Computed values

We ran DFT-r2SCAN on Ag2TlGaSSe3 in P1 and found that its density is 6.046 g/cm³, its mean distance to the nearest neighbour is 2.437 Å, its lattice constant a is 5.974 Å, its lattice constant b is 6.069 Å, its lattice constant c is 7.130 Å and its mean distance from the Tl site to its 4 nearest neighbours is 2.660 Å. We ran DFT-PBEsol on TiNiCuAl in F-43m and found that its density of states within about 0.2 eV of the Fermi level is 0.509 states/eV per atom, its mean Fermi velocity is 3.144 10⁵ m/s, its shear modulus (Hill average) is 67.90 GPa, its Young's modulus (Hill average) is 179.2 GPa, its elastic constant C11 is 209.8 GPa and its elastic constant C12 is 143.2 GPa. When Cu3Sb in P63/mmc is calculated with WC, the calculated band gap is 0.00 eV. We ran DFT-r2SCAN on ZrTaSn in P4/nmm and found that its resistivity times mean free path, ρλ (along c) is 30.71 10⁻¹⁶ Ω m². As measured, AgGaO2 (Pna21) has a volume of 13.59 Å³/atom (293 K, diffraction). When alpha-AgGaO2 in R-3m is calculated with DFT-HSE06, the volume is 12.0 Å³/atom. We ran DFT (LDA) on GeSiC2 in R3m (at 15 GPa) and found that its volume is 10.6 Å³/atom. We ran DFT-r2SCAN on Pb2MgSSe2 in Imm2 (+0.75% uniaxial strain along [100]) and found that its volume is 25.7 Å³/atom. When RbCaSbCl6 in P312 is calculated with r²SCAN+rVV10, the volume is 32.6 Å³/atom. We ran TM on MnFe2Co3 in P4/mmm (-2.4% biaxial strain in the (110) plane) and found that its net magnetic moment is 2.30 μB/atom. When NaHf2N3 in P-3m1 is calculated with DFT-PBEsol, the volume is 12.4 Å³/atom. When KNaLiVTe4 in I-4 is calculated with r²SCANh, the calculated smallest direct gap is 1.220 eV. We ran WC on LaZr5Al4 in P4/mmm and found that its density of states within about 0.2 eV of the Fermi level is 0.798 states/eV per atom. We ran PBEsol+SOC on HfRuFe4 in F-43m and found that its net magnetic moment is 1.60 μB/atom. We ran DFT-HSE06 on Nb2Au in P4/nmm and found that its volume is 17.6 Å³/atom. When CsErS2 in R-3m is calculated with DFT-PBEsol (remark: without LO-TO splitting), the highest zone-center phonon frequency is 259 cm-1. When Na2CdZn3AlGaO8 in P1 is calculated with DFT-PBEsol (remark: doubtful), the hole mass (harmonic mean over directions) is 0.960 m_e.